Simulation summary

PBE0@PBE run on Al4PAs2Sb [P3m1], (11-20) surface, 6.1 Å film finished: theoretical band gap = 2.02 eV
PBE run on PtPdGe2(010) slab [Pmc21], 18.8 Å film finished: theoretical band gap = 0.00 eV
HSE03 run on InSbSeTe2 [R3m] finished: theoretical band gap = 0.43 eV
r2SCAN run on Mg2Y4Ni2CuAg [Amm2] finished: theoretical band gap = 0.00 eV
HSEsol run on ordered PbSe0.5Te0.5 [R-3m] finished: theoretical band gap = 0.99 eV [experimental value: PbSe0.5Te0.5 (alloy, Fm-3m): band gap 0.3 eV (300 K, optical gap)]
HSE06 run on ordered TiSe0.5S1.5, two-dimensional (2D) nanosheet finished: theoretical band gap = 1.31 eV
r2SCAN+D3(BJ) run on YTaSe5S [Pm] finished: theoretical band gap = 0.00 eV
PBE0@PBE run on alpha-quartz germania(0001) slab [P3221], 9.5 Å film finished: theoretical band gap = 6.27 eV [experimental value: bulk GeO2 (hexagonal, quartz type, P3121): band gap 6.6 eV]
PBE run on ordered PbHf0.5Zr0.5O3 [P4mm] finished: theoretical band gap = 2.19 eV
PBEsol run on ilmenite-type LN [R-3] finished: theoretical band gap = 3.95 eV [experimental value: LiNbO3 (R3c): band gap 4.19 eV (ultraviolet reflectivity)]
RPBE run on Bi2Pd(100) slab [I4/mmm], 6.7 Å film finished: theoretical band gap = 0.00 eV [experimental value: bulk Bi2Pd (I4/mmm): band gap 0 eV (a metal, no gap)]
revPBE run on GeSiN2O(001) slab [P21], 4.8 Å film finished: theoretical band gap = 2.64 eV
PBEsol run on Sc2BiO4Br(101) slab [P4/mmm], 10.8 Å film finished: theoretical band gap = 2.67 eV
PBE+D3(BJ) run on Al2NP(11-20) slab [P3m1], 8.7 Å film finished: theoretical band gap = 1.12 eV
vdW-DF-cx run on boron arsenide [P63/mmc], two-dimensional (2D) nanosheet, 2 layers finished: theoretical band gap = 0.28 eV [experimental value: bulk BAs (zincblende, F-43m): band gap 1.82 eV]
PBEsol run on Ga4Al2P3Sb3 [Cm] (remark: doubtful: the gap is so narrow that the bands may be crossed or inverted) finished: theoretical band gap = 0.11 eV
PBE0@PBE run on B2 KCl [Pm-3m], (110) surface, 13.2 Å film finished: theoretical band gap = 6.27 eV [experimental value: bulk KCl (phase not stated): band gap 8.69 eV (single crystal, 78 K, at zone centre, hydrogenic extrapolation of exciton lines, exciton series limit)]
HSEsol run on 4H-germanium(0001) slab [P63/mmc], 6.7 Å film, hydrogen-capped finished: theoretical band gap = 1.22 eV
r2SCAN run on GaAlAsP [Cm], (010) surface, 11.8 Å film finished: theoretical band gap = 1.39 eV
PBE run on ordered AlSe0.5S0.5, two-dimensional (2D) nanosheet finished: theoretical band gap = 2.02 eV
rev-vdW-DF2 run on AuZn(10-10) slab [P63/mmc], 6.8 Å film finished: theoretical band gap = 0.00 eV [experimental value: bulk AuZn (CsCl type, Pm-3m): band gap 0 eV (a metal, no gap)]
WC run on PdIn2, (010) film, about 7 Å thick ({100} on the underlying tetragonal axes), with Sn for the outermost In finished: theoretical band gap = 0.00 eV
LDA run on Y6GaBCPb [P4mm] finished: theoretical band gap = 0.00 eV
PBEsol+D3 run on In3AlGa2P3As3(010) slab [Cm], 12.2 Å film finished: theoretical band gap = 0.99 eV
LDA (VWN) run on HfO2 [P-3m1], sheet, 1 layer finished: theoretical band gap = 4.73 eV [experimental value: bulk HfO2 (monoclinic, P21/c): band gap 5.7 eV]
r2SCAN run on wurtzite aluminum nitride(10-10) slab, 13.6 Å film finished: theoretical band gap = 3.13 eV [experimental value: bulk AlN (wurtzite, P63mc): band gap 6.1 eV (0 K)]
LDA run on MoWS4 [C2/m] finished: theoretical band gap = 0.76 eV [experimental value: MoWS4 (alloy, P63/mmc): band gap 1.4 eV (photoluminescence at ambient conditions)]
LDA run on HfWMo2SeTe7 [Pm] finished: theoretical band gap = 0.00 eV
HSE06 run on ordered CoBr0.5Cl2.5 [Amm2] finished: theoretical band gap = 2.66 eV
LDA run on BaCdOSe [Pm] finished: theoretical band gap = 0.25 eV
HSE06 run on ordered BiSbS1.5Te1.5 [Cm], two-dimensional (2D) nanosheet, 2 layers finished: theoretical band gap = 0.79 eV
PBE0@PBE run on MgGeN2 [P3m1], (11-20) surface, 12.8 Å film finished: theoretical band gap = 2.63 eV [experimental value: MgGeN2 (Pna21): band gap 4.28 eV (film, optical transmittance)]